Computed values

Compound; Space group; experimental value; Functional; Result
K2RaPtO4; I-4m2, no. 119; -; DFT-r2SCAN; magnetization M 0.0 Bohr magnetons per atom
Na5OI2Br; Immm, no. 71; -; r²SCAN+rVV10 shifted to the HSE06 gap; "index of refraction along a at a wavelength of 589 nm 1.79; refractive index along the b axis at 589 nm 1.80; real part of the refractive index for E ∥ c at 589 nm 1.80"
Nb3In; Pm-3n, no. 223; volume 18.64 Å³/atom (diffraction); DFT-r2SCAN; volume 19 Å^3/atom
Lu2SiO5; P21/c, no. 14; Lu2SiO5 (C2/c): optical gap 6.6 eV (8 K); DFT-r2SCAN; r2SCAN band gap without spin-orbit coupling 5.23 eV
Rb2CrCl3F; Immm; -; r²SCAN+U+rVV10 shifted to the HSE06 gap; "static refractive index n(0) 1.65; clamped-ion dielectric permittivity ε(∞) 2.73; 589 nm refractive index 1.68; birefringence Δn at long wavelengths 0.126; optical anisotropy Δn (589 nm) 0.173; constringence 22"
MnV(PO4)2; P1; -; r²SCAN+U; "elastic tensor component C11 208 GPa; elastic tensor component C12 102 GPa; elastic tensor component C13 107 GPa; elastic tensor component C22 235 GPa; elastic tensor component C23 92.5 GPa; elastic tensor component C33 199 GPa"
ordered CdSiAs1.5P0.5; C2, no. 5; -; DFT-r2SCAN; "hole effective mass at 27° from the a* axis 0.17 m_0; hole mass along the b-axis 0.48 m_0; m_h at 27° to [001] 0.66 m_0"
RbAlS3; Cc, no. 9; -; r²SCAN+rVV10; "electron effective mass at 13° from c* 1.7 m_0; m_e* along b 2.7 m_0; electron effective mass at 13° from the a axis 2.9 m_0"
Y4Ni2In5; P2/m; -; DFT-r2SCAN; "interband imaginary permittivity ε″ at 0.5 eV 80; interband imaginary permittivity ε″ at 0.75 eV 44; interband imaginary permittivity ε″ at 1 eV 34; interband imaginary permittivity ε″ at 1.25 eV 27; interband imaginary permittivity ε″ at 1.5 eV 21; interband imaginary permittivity ε″ at 2 eV 15"
Sr2MgCu2; P4/mbm, no. 127; -; DFT-r2SCAN; "unsigned quadrupole coupling constant (QCC) of Mg 2.62 MHz; Mg NQR frequency ν_NQR (highest line) 0.785 MHz; principal component of the electric field gradient at the copper site 3.32 ×10²¹ V/m²; η of the EFG at Cu 0.19; unsigned quadrupole coupling constant (QCC) of Cu 17.7 MHz; Cu NQR frequency ν_NQR (highest line) 8.88 MHz"
Tl2MgCoF6; Fm-3m, no. 225; -; r²SCAN+U; θ_CW -3.3 K
Sr(NH2)2; I41/amd, no. 141; -; r²SCAN shifted to the HSE06 gap; "threshold energy for direct absorption of 1 per micrometer 3.93 eV; calculated absorption onset relative to the band gap 0.17 eV; threshold energy for direct absorption of 10 per micrometer 6.10 eV; direct optical absorption coefficient α at λ = 589 nm 0.00 per μm; ideal solar cell efficiency η (thickness L = 0.5 μm, direct absorption) 0.1 %"
RbKFe2Se4; C2; -; r²SCAN+rVV10; "unsigned quadrupole coupling constant (QCC) of K 0.864 MHz; K NQR frequency ν_NQR (highest line) 0.445 MHz"
Ba2Ni2Sn2N; C2/m, no. 12; -; DFT-r2SCAN; "principal component of the electric field gradient at the barium site 7.01 ×10²¹ V/m²; η of the EFG at Ba 0.14; unsigned quadrupole coupling constant (QCC) of Ba 40.0 MHz; Ba NQR frequency ν_NQR (highest line) 20.1 MHz; principal component of the electric field gradient at the nickel site -2.68 ×10²¹ V/m²; η of the EFG at Ni 0.92"
TbRuGa3; Pm-3m; -; DFT-r2SCAN; volume 17 Å^3/atom
Mg3TiPt4; Pmma, no. 51; -; DFT-r2SCAN; "Ti 3d electron count per atom (filled states) 2.8; E_F-referenced center of mass of the occupied Ti 3d partial DOS -2.77 eV; Pt 5d electron count per atom (filled states) 9.2; E_F-referenced center of mass of the occupied Pt 5d partial DOS -3.67 eV"